Computed values

formula; symmetry; case; functional; remark; result; experiment
rhombohedral Ba₂SrZr₂Nb₂O₁₂; No. 166; -; SevenNet-l3i5 (machine-learned potential); -; "elastic tensor component C44 108.2 GPa; Γ-point frequency of the computational cell's topmost phonon branch 824.1 cm-1; νH 0.264; longitudinal wave velocity of the polycrystalline aggregate 7.222 km/s; transverse elastic wave velocity in the polycrystal 4.088 km/s; Debye temperature from elastic constants 549.6 K"; -
monoclinic Y₂C₂IBr; No. 8; nanosheet, 1 layer; PBE+D3(BJ); doubtful; workfunction 4.3 eV; -
A-type Lu₂O₃ (0001); -; 5.8 Å film; GGA-PBE; -; theoretical minimum direct energy gap 3.886 eV; bulk Lu2O3 (Ia-3): band gap 5.5 eV (optical edge)
B20 RhSi; No. 198; neutral Rh vacancy, 32-atom cell; mBJ; -; theoretical ε(lowest unoccupied) − ε(highest occupied) 0.000 eV; -
thortveitite-type Cd₂As₂O₇; -; -; PBE0@PBE; -; theoretical Eg 4.0 eV; -
Sn3SiGe2N8; Pm; -; GGA-PBEsol; -; theoretical Eg 0.9 eV; -
spinel Fe₂MnO₄; -; -; GGA-PBE; not the ground state; largest atomic spin magnetic moment 3.735 Bohr magnetons; ordered moment 4.6 μB (spinel, for Mn, 4.2 K, tetrahedral A-site average, about 81% Mn, rest Fe, neutron diffraction)
LaOH; P4/nmm; N substituting for O, 1 in 8; AM05; -; theoretical ε(lowest unoccupied) − ε(highest occupied) 0.000 eV; -